Simulation summary

PBEsol predicts that YSc$_{2}$AlN$_{4}$ (Cm, monoclinic) ((100) in-plane biaxial strain of -0.75%) has a calculated E$_{g}$ of 0.27 eV.
PBEsol predicts that AlTaN$_{2}$O (C2/m, monoclinic) ((001) in-plane biaxial strain of +1.6%) has a unit-cell parameter a of 7.720 Å, a b lattice parameter of 8.018 Å, a c-axis length of 5.056 Å, a calculated density of 6.938 g/cm³, a mean nearest-neighbor separation of 1.928 Å and a minimum first-shell distance around O of 1.987 Å.
LDA gives L10 PtZn ((001) in-plane biaxial strain of +2%) a volume of 13.7 A^3/atom. Experimentally, unstrained PtZn (P4/mmm) has a volume of 14.40 Å³/atom (diffraction).
WC predicts that HFeO$_{2}$ (Pmn2$_{1}$, orthorhombic) has a net magnetization of 0.25 μB per atom.
PBE+U gives CdMn3Rh8O16 (P-4m2) a volume of 12.0 A^3/atom.
HSE06+D3(BJ) predicts that ordered Mg$_{0.75}$Hg$_{0.25}$Se (Pm, monoclinic) (lattice fixed to that of Cd$_{3}$HgSe$_{4}$) has a calculated smallest direct gap of 1.992 eV.
HSE06 predicts that YSc$_{2}$InN$_{4}$ (P4mm, tetragonal) has a calculated E$_{g}$ of 1.42 eV.
rigid-ion Morse (force field) gives ordered Mg$_{0.75}$Zn$_{0.25}$O (Cmmm, orthorhombic) (+1.5% [100] uniaxial strain) an elastic strain energy of 1.677 meV per atom and a σ (uniaxial, tension positive) of 3.763 GPa.
PBEsol predicts that B2 HfRu (Pm$\bar{3}$m, cubic) has a density of electronic states g(E) within roughly 0.2 eV on either side of the Fermi level of 0.228 states/eV per atom, a Fermi-surface average of v$_{F}$ of 7.347 10⁵ m/s, a polycrystalline shear modulus in the Voigt-Reuss-Hill approximation of 105.0 GPa, a modulus of elasticity (Hill average) of 271.3 GPa, a second-order elastic constant C$_{11}$ of 406.5 GPa and a second-order elastic constant C$_{12}$ of 121.7 GPa.
rev-vdW-DF2 predicts that MoSeTe (P6$_{3}$mc, hexagonal) has a unit-cell parameter a of 3.425 Å, a c-axis length of 13.53 Å, a calculated density of 7.309 g/cm³, a mean nearest-neighbor separation of 2.612 Å, a minimum first-shell distance around Se of 2.552 Å and a longest Se–X distance (X = first-shell neighbor) of 2.552 Å.
PBE+D3(BJ) predicts that copper(I) tetrabromoaluminate (CuAlBr$_{4}$) (Cmmm, orthorhombic) has a unit-cell parameter a of 8.356 Å, a b lattice parameter of 9.471 Å, a c-axis length of 3.720 Å, a calculated density of 4.628 g/cm³ and a mean nearest-neighbor separation of 2.515 Å.
MACE-MPA-0 (machine-learned potential) gives a sheet of CaH$_{2}$O$_{2}$ (under an in-plane biaxial strain of +3%) (remark: without LO-TO splitting) a highest phonon wavenumber at q = 0 (without LO–TO splitting) of 3806 cm^-1.